DFT results

With GW (G₀W₀@r²SCAN), we obtain for ZnHfN<sub>2</sub> [P3m1] (+1.5% axial strain in the [0001] direction) a calculated bandgap of 3.21 eV.
Calculations on Pb<sub>4</sub>SeTe<sub>3</sub> [Pmmm] with DFT-r2SCAN yield a calculated bandgap of 0.66 eV.
With PET-OMAD-S+D3(BJ) (machine-learned potential), we obtain for wurtzite ZnO [P6<sub>3</sub>mc] (-0.5% axial strain in the [1-100] direction) an atomic volume of 11.6 Å³/atom. As measured, unstrained ZnO (P63mc) has a volume of 11.90 Å³/atom (293 K, diffraction).
Calculations on Ag<sub>2</sub>PbSnS<sub>2</sub>Se<sub>2</sub> [C2] with PBEsol0 yield a calculated direct gap E<sub>g</sub>,dir of 2.266 eV.
With DFT-PBEsol, we obtain for RuPt [P4/mmm] (shear strain of +5.4% between the [100] and [001] directions) a lowest optical-branch frequency at the BZ center (negative for an imaginary mode) of 140.6 cm-1.
Calculations on ScAlN<sub>2</sub> [P3m1] ((0001) in-plane biaxial strain of -1.6%) with DFT-HSE06 yield a calculated bandgap of 4.19 eV.
Calculations on NaBiSe<sub>2</sub> [R-3m] with rMGGAC yield a calculated bandgap of 1.93 eV.
Calculations on ZnC<sub>2</sub>N<sub>2</sub>S<sub>2</sub> [C2/m] with rVV10 yield an electron effective mass m* of 1.17 m_0.
With DFT-PBEsol, we obtain for TaVB<sub>4</sub> [P6/mmm] a bulk modulus B<sub>0</sub> of 307 GPa.
Calculations on CaZnTe<sub>2</sub> [P-31m] with HSE12 yield a calculated bandgap of 0.00 eV.
Calculations on Be<sub>5</sub>Zn [F-43m] with DFT-HSE06 yield a calculated bandgap of 0.00 eV.
Calculations on Zr4AsP [Imma] with DFT (LDA) (remark: doubtful: it includes the strain energy of another functional's geometry) yield a ΔH<sub>mix</sub> relative to Zr<sub>2</sub>As (P4/nmm) and Zr<sub>2</sub>P (P4/nmm) of 6.975 meV per atom.
Calculations on FeIr<sub>3</sub> [P4/mmm] ((001) in-plane biaxial strain of +0.75%) with PET-OMat-S (machine-learned potential) yield a frequency of the highest optical mode at Γ in the computed cell of 223.5 cm-1, an elastic strain energy of 1.868 meV per atom and a direction-averaged in-plane stress σ<sub>ip</sub> (positive for tension) of 2.859 GPa.
Calculations on Lu2SnSe [R-3m] with PET-OMat-S (machine-learned potential) yield a formation energy per atom of -1.10 eV atom⁻¹.
With DFT (LDA), we obtain for anti-CdCl2-type Y<sub>2</sub>C ((0001) in-plane biaxial strain of -1.6%) an atomic volume of 21.0 Å³/atom. Experimentally, unstrained Y2C (R-3m) has a volume of 22.71 Å³/atom (diffraction).
Calculations on CaRh2AlSi [I4mm] (at 5 GPa) with rMS-RPBEl yield a density of states within about 0.2 eV of the Fermi energy of 0.416 states/eV per atom.
Calculations on AuIrSe<sub>2</sub> [R-3m] with DFT-PBEsol yield a C13 of 89.52 GPa, a C33 of 285.6 GPa, a C44 of 13.86 GPa, a VRH Poisson's ratio of 0.377, a longitudinal acoustic velocity (polycrystalline average) of 3.772 km s⁻¹ and a transverse sound velocity v<sub>t</sub> of the polycrystalline aggregate of 1.676 km s⁻¹.
Calculations on tetragonal SrC<sub>2</sub> ((110) in-plane biaxial strain of +2.4%) with TASK yield a calculated direct gap E<sub>g</sub>,dir of 3.393 eV.
Calculations on Nb<sub>3</sub>Ru<sub>2</sub>Mo<sub>4</sub> [P-3m1] with DFT-r2SCAN yield a ρ<sub>ph</sub>(300 K) in the ab plane of 52.24 micro-ohm cm, a phonon resistivity ρ<sub>ph</sub> parallel to c at room temperature of 31.94 micro-ohm cm, a λ<sub>ep</sub> of 1.037 and a conduction-electron mean free path at room temperature of 2.378 nm.
With PET-OMat-S (machine-learned potential), we obtain for ZnSiAs<sub>2</sub> [R3m] (under 1.5 GPa pressure) (remark: without LO-TO splitting) a highest phonon wavenumber at q = 0 (without LO–TO splitting) of 428 cm-1.
With BEEF-vdW, we obtain for TiCoGe [P63/mmc] a density of states within about 0.2 eV of the Fermi energy of 0.880 states/eV per atom.
With DFT-PBEsol, we obtain for Na<sub>4</sub>Pt<sub>2</sub>S<sub>2</sub>TeSe [Cm] (remark: without LO-TO splitting) a highest phonon wavenumber at q = 0 (without LO–TO splitting) of 321 cm-1.
With DFT-HSE06, we obtain for Sr3Cu2Mg2P4 [P-3m1] a calculated bandgap of 1.06 eV.
With rVV10, we obtain for ScClI<sub>2</sub> [C2/m] a formation energy per atom of -1.85 eV atom⁻¹.